Calculated properties

WC predicts that Ge₃Se₄Sn (C2/m) ((001) in-plane biaxial strain of -0.5%) has an energy relative to the unstrained structure of 0.445 meV/atom and a mean biaxial stress (tension positive) of -0.610 GPa.
PET-OMAD-S (machine-learned potential) gives Cu₆GaSn (Pmm2) ((001) in-plane biaxial strain of -1.6%) an energy relative to the unstrained structure of 3.296 meV/atom and a mean biaxial stress (tension positive) of -2.624 GPa.
PET-OMAD-S (machine-learned potential) predicts that MgZrH6 (R-3m) has a cell volume per atom of 6.8 A^3/atom.
vdW-DF-C09 predicts that Sc2GeSb2Te7 (P-3m1) has a formation energy from the elements of -0.57 eV per atom.
DFT (PBE) gives NbTiSi4 (C2/m) (+0.75% biaxial strain in the (001) plane) a DOS near EF (about ±0.4 eV) of 0.414 states/eV per atom.
PET-OMAD-S (machine-learned potential) gives tetragonal BaTiO3 (P4mm) (at 8 GPa) (remark: without LO-TO splitting) a maximum zone-center phonon frequency (no LO-TO splitting) of 490 cm⁻¹. Measurements on BaTiO3 (tetragonal perovskite, P4mm) at ambient pressure find a highest zone-centre phonon of 520 cm⁻¹ (powder, 300 K, Raman spectroscopy).
DFT (PBEsol) predicts that Zn2Sn2C3 (R3m) (on the lattice of Cd2Sn2C3) has a mean nearest-neighbour distance of 2.194 Å and a mean distance between the Zn site and its first-shell neighbors of 2.322 Å.
DFT (PBE) predicts that CoNi₂Pt₂Si₄ (P3m1) (uniaxial strain ε = +1% along [0001]) has an a of 3.933 Å, a c of 9.719 Å, a calculated density of 8.657 g/cc, a mean nearest-neighbour distance of 2.312 Å, a smallest first-neighbour distance of silicon of 2.213 Å and a distance from Si to its farthest first-shell neighbor of 2.673 Å.